3C-silicon carbide was studied in LDA, where its average volume per atom equals 10 Å3/atom. In the lab, it shows a volume of 10.35 Å³/atom (diffraction).